Computed values

Q: What does SevenNet-0 (machine-learned potential) give for CuMnTe2 (R-3m, No. 166)?
A: The min. optical phonon freq. at Γ (imag. as negative) is 66.68 cm⁻¹.

Task: estimate the r2SCAN result for a 2D form of VS2 (uniaxial strain of +1.5% in the sheet plane, transverse to the shortest primitive vector).
Answer: min. optical phonon freq. at Γ (imag. as negative) 196.8 cm⁻¹

Task: estimate the PET-OMat-S (machine-learned potential) result for WGeSi (I4mm, No. 107).
Answer: min. optical phonon freq. at Γ (imag. as negative) 174.1 cm⁻¹

Task: estimate the rigid-ion Morse (force field) result for NiSnO3 (R3c).
Answer: min. optical phonon freq. at Γ (imag. as negative) 144.6 cm⁻¹

Task: estimate the PBEsol result for a 2D form of ZrPtS4 (uniaxial strain of -2% in the sheet plane, transverse to the shortest primitive vector).
Answer: min. optical phonon freq. at Γ (imag. as negative) -126.7 cm⁻¹

Task: estimate the PBEsol result for Ag6GaSb (Pmm2, No. 25).
Answer: min. optical phonon freq. at Γ (imag. as negative) 60.15 cm⁻¹

Task: estimate the PBE+D3(BJ) result for SnO (Pmn21, No. 31) (+0.5% (010) biaxial strain).
Answer: min. optical phonon freq. at Γ (imag. as negative) 95.42 cm⁻¹, average ε∞ 7.394 and long-wavelength index of refraction (isotropic average) 2.719
In the lab, unstrained SnO (P4/nmm) shows a refractive index of 2.78 (at 589 nm).

Task: estimate the PBEsol result for K2HgF4 (I4/mmm, No. 139).
Answer: min. optical phonon freq. at Γ (imag. as negative) -66.04 cm⁻¹, average ε∞ 2.483, long-wavelength index of refraction (isotropic average) 1.576 and refractive index difference ne − no -0.074

Q: What does Stillinger-Weber (force field) give for zinc-blende HgSe (F-43m, No. 216) (biaxially strained by +4.5% in the (001) plane, cell otherwise fixed)?
A: The min. optical phonon freq. at Γ (imag. as negative) is 197.2 cm⁻¹.

Task: estimate the MACE-MPA-0 (machine-learned potential) result for NaAgClBr (R3m) (+2% biaxial strain in the (0001) plane).
Answer: min. optical phonon freq. at Γ (imag. as negative) 38.76 cm⁻¹

Q: What does SevenNet-0 (machine-learned potential) give for Mo6C5 (C2/m, No. 12)?
A: The min. optical phonon freq. at Γ (imag. as negative) is -29.95 cm⁻¹.

Task: estimate the PET-OMat-S (machine-learned potential) result for TlAlPAs (P3m1, No. 156).
Answer: min. optical phonon freq. at Γ (imag. as negative) 53.79 cm⁻¹

Q: What does PBEsol give for hcp Co?
A: The min. optical phonon freq. at Γ (imag. as negative) is 162.6 cm⁻¹.

Task: estimate the SCAN result for tetragonal PbTiO3 (P4mm) (+1.6% uniaxial strain along [001]) (remark: doubtful: it relaxed to a cell whose proportions differ from the given one's by over 8%).
Answer: min. optical phonon freq. at Γ (imag. as negative) 96.58 cm⁻¹

Task: estimate the rev-vdW-DF2 result for SnZnSe2 (P4mm, No. 99) (in the SnZnS2 lattice).
Answer: min. optical phonon freq. at Γ (imag. as negative) -94.54 cm⁻¹

Task: estimate the PBEsol result for rhombohedral LaAlO3 (+3% (11-20) biaxial strain).
Answer: min. optical phonon freq. at Γ (imag. as negative) -67.42 cm⁻¹, average ε∞ 4.753 and long-wavelength index of refraction (isotropic average) 2.180
Experiment gives unstrained LaAlO3 (R-3c) a refractive index of 2 (single crystal, at 611 nm). Experiment gives unstrained LaAlO3 (perovskite, R-3c) an electronic permittivity of 4.51 (single crystal, FTIR reflectivity with factorized TO-LO fit).

Q: What does PET-OMat-S+D3(BJ) (machine-learned potential) give for KLaO2 (R-3m, No. 166) (+3.6% (10-10) biaxial strain)?
A: The min. optical phonon freq. at Γ (imag. as negative) is 70.57 cm⁻¹.

Q: What does PET-MAD-S 1.6 (machine-learned potential) give for MgHgZn6S8 (P3m1)?
A: The min. optical phonon freq. at Γ (imag. as negative) is 19.15 cm⁻¹.

Task: estimate the PET-OMAD-S (machine-learned potential) result for a 2D form of SnSSe (in the PtSSe lattice).
Answer: min. optical phonon freq. at Γ (imag. as negative) 137.4 cm⁻¹

Task: estimate the PBE result for Ta2Cu (P4/mmm, No. 123).
Answer: min. optical phonon freq. at Γ (imag. as negative) 48.76 cm⁻¹

Q: What does BLYP give for cubic WO3 (-1.5% (001) biaxial strain)?
A: The min. optical phonon freq. at Γ (imag. as negative) is -318.2 cm⁻¹.

Q: What does MACE-MPA-0 (machine-learned potential) give for a 2D form of Bi2Te3?
A: The min. optical phonon freq. at Γ (imag. as negative) is 37.20 cm⁻¹.

Q: What does PET-OMat-S (machine-learned potential) give for a 2D form of InBCO?
A: The min. optical phonon freq. at Γ (imag. as negative) is -110.7 cm⁻¹.

Task: estimate the PBEsol result for Hg2PCl (P3m1) (on the lattice of Cd2PCl).
Answer: min. optical phonon freq. at Γ (imag. as negative) 16.27 cm⁻¹

Q: What does PBE+D3(BJ) give for 1T-NbSe2 (P-3m1, No. 164) (-1% (0001) biaxial strain)?
A: The min. optical phonon freq. at Γ (imag. as negative) is 151.6 cm⁻¹.

Q: What does optB88-vdW give for PbGeC2 (P-4m2)?
A: The min. optical phonon freq. at Γ (imag. as negative) is 129.7 cm⁻¹.

Task: estimate the PBE result for NbCo3 (Pm-3m, No. 221) (in the NbRu3 lattice).
Answer: min. optical phonon freq. at Γ (imag. as negative) 104.8 cm⁻¹

Task: estimate the PBEsol result for Cr2O3S3 (Cmmm, No. 65).
Answer: min. optical phonon freq. at Γ (imag. as negative) -156.2 cm⁻¹

Q: What does PBE+D3(BJ) give for ordered GaTe0.5Se0.5 (R3m, No. 160)?
A: The min. optical phonon freq. at Γ (imag. as negative) is 50.50 cm⁻¹.

Task: estimate the r2SCAN result for Sc3Y2GaN6 (R3, No. 146).
Answer: min. optical phonon freq. at Γ (imag. as negative) 125.1 cm⁻¹, average ε∞ 6.345, long-wavelength index of refraction (isotropic average) 2.519 and refractive index difference ne − no 0.126

Task: estimate the PET-OMAD-S (machine-learned potential) result for cubic ZnS (-0.8% axial strain in the [001] direction).
Answer: min. optical phonon freq. at Γ (imag. as negative) 278.0 cm⁻¹

Task: estimate the r2SCAN result for TiNb2TaC4 (P2/m, No. 10) (+1.2% axial strain in the [010] direction).
Answer: min. optical phonon freq. at Γ (imag. as negative) 116.8 cm⁻¹